Crystal  Symmetry  System  experimental value  Theory  Remark  Result
O7 Sc2 Ti2  C2/m  -  -  r²SCAN  -  ρ$_{calc}$ 3.44 g/cm3; energy relative to the most stable decomposition products 10 meV per atom; atomisation energy per atom 6.94 eV atom⁻¹
ZnNiTe3O8  C2  -  -  HSE06  -  atomic volume 14.6 Å³/atom
Cd1 Gd2 Ru1  P4/mmm  (001) facet  -  RPBE  -  hydrogen adsorption energy calculated with the RPBE functional -0.44 eV; E$_{ads}$ of CO (RPBE) -1.714 eV; DFT-RPBE adsorption energy of atomic hydrogen minus that of CO 1.27 eV
Hg1 Li8  I4/mmm  (100) facet  -  r²SCAN  -  E$_{surf}$ 0.55 J/m²
Bi7CdGe8Te20  P3m1  -  -  r2SCAN+D4  -  atomic volume 30.9 Å³/atom
ordered Mg$_{0.25}$Hg$_{0.25}$Zn$_{0.5}$S  I$\bar{4}$2m  -  -  the study of doping limits (r2SCAN, against HSE06's band edges)  -  n-type Fermi-level pinning position below the conduction band edge 0.287 eV; Fermi-level limit for hole doping, measured upward from the top of the valence band 0.13 eV
LiNb2O5  Cmcm  (021) surface  -  r²SCAN  -  work function Φ 2.25 eV
two-layer pseudowollastonite (CaSiO$_{3}$)  -  -  -  r2SCAN+rVV10  -  magnetic moment per atom 0.00 μ_B/atom
Al2 Co3 Ga2  R$\bar{3}$m  -  -  r²SCAN  -  calculated band-gap energy 0.00 eV
Ca2RuGe2  C2/m  neutral Ru vacancy  -  r²SCAN  -  change in total cell magnetization due to one vacancy 0.00 μB
Li2 O7 W2  P$\bar{1}$  -  band gap = 4.03 eV (powder, UV-Vis diffuse reflectance)  HSE06  -  calculated band-gap energy 5.10 eV
MgPt2Si2  C2/m  -  -  r²SCAN  -  atomic volume 16.5 Å³/atom
Rh1 Ta1  P4/mmm  -  -  r²SCAN  -  ρ$_{calc}$ 15.10 g/cm3; energy relative to the most stable decomposition products 23 meV per atom; atomisation energy per atom 7.20 eV atom⁻¹; DOS at the Fermi level 0.71 per eV per atom
Cu3 Sc1 Se3  R$\bar{3}$  -  -  r2SCAN+rVV10  -  magnetic moment per atom 0.00 μ_B/atom
C1 V4  I4$_{1}$/amd  sulfur interstitial  -  r²SCAN  -  change in the cell's net magnetic moment due to a single sulfur interstitial 0.00 μB
orthorhombic MnCoSi  Pnma  -  -  r²SCAN  -  magnetic moment per atom 1.32 μ_B/atom
Cd2 Cu1 In1 S4  I$\bar{4}$2m  -  -  r²SCAN  -  magnetic moment per atom 0.00 μ_B/atom
B6 Ca1 Fe2  Immm  -  -  r²SCAN  -  magnetic moment per atom 0.00 μ_B/atom
Mg1 O5 Zr2  Cmcm  -  -  r²SCAN  -  ρ$_{calc}$ 4.42 g/cm3; energy relative to the most stable decomposition products 56 meV per atom; atomisation energy per atom 6.90 eV atom⁻¹
MgNiMnO4  P4122  -  -  r2SCAN+U  -  elastic shear modulus 71 GPa; Young's modulus 187 GPa
N6 Y1 Zr4  Cmcm  -  -  r²SCAN  -  bulk modulus 217 GPa
tetragonal CaTiO$_{3}$  I4/mcm  -  CaTiO3 (orthorhombic perovskite, Pnma): smallest direct gap = 3.5 eV (Gamma-Gamma, approximate); CaTiO3 (orthorhombic phase II, Pnma): density = 4.1 g/cm³ (298 K)  HSE06  -  calculated min. direct gap 3.86 eV; ρ$_{calc}$ 4.06 g/cm3; energy relative to the most stable decomposition products 16 meV per atom
Er2 In3 Tl3  Pmmm  -  -  r2SCAN+rVV10  4f moments left out  magnetic moment per atom 0.00 μ_B/atom
Al1 Eu1 Pd2  Pnma  neutral aluminum vacancy  -  r²SCAN  -  change in total cell magnetization due to one vacancy -0.14 μB
Y2MnFeO6  P21/c  -  -  r2SCAN+U  -  highest magnetic moment on any atom 3.89 μB; spontaneous magnetization 0.00 T; energy advantage of parallel spin alignment over the best alternative arrangement -80 meV per magnetic atom
Hf3 O1 Zr6  Cmc2$_{1}$  (150) facet  -  r²SCAN  -  E$_{surf}$ 1.96 J/m²
Fe4 Mn1  Fmmm  (015) facet  -  r²SCAN  -  work function Φ 3.74 eV
La7Mo7O30  R-3  -  -  r2SCAN+U  -  atomic volume 13.2 Å³/atom
ordered Mg$_{0.5}$Cd$_{0.25}$Zn$_{0.25}$S  Pmn2$_{1}$  -  -  r²SCAN  -  bulk modulus 64 GPa
orthorhombic MoB  -  (010) facet  -  r²SCAN  -  work function Φ 4.60 eV
Cu2 Ge1 Hg1 Se2 Te2  C2  -  -  HSE06+D3  -  calculated min. direct gap 0.58 eV; calculated SOC-corrected band gap 0.45 eV; ρ$_{calc}$ 6.82 g/cm3; energy relative to the most stable decomposition products 9 meV per atom
La4Bi2O  I4/mmm  -  -  r²SCAN  -  ρ$_{calc}$ 7.78 g/cm3; energy relative to the most stable decomposition products 87 meV per atom; atomisation energy per atom 4.89 eV atom⁻¹; DOS at the Fermi level 0.60 per eV per atom